[SevenNet-l3i5+D3(BJ) (machine-learned potential)] Sn4S6TeSe (space group P1): volume = 25.3 Å3/atom
[vdW-DF3-opt1] TaAu (space group P4/nmm): volume = 17.4 Å3/atom
[DFT-LDA] Mo2Cu (space group I4/mmm): volume = 14.0 Å3/atom
[MACE-MPA-0 (machine-learned potential)] NbC (niobium carbide) (space group Amm2): volume = 11.8 Å3/atom [experiment: NbC (Fm-3m): volume 11.16 Å³/atom (diffraction)]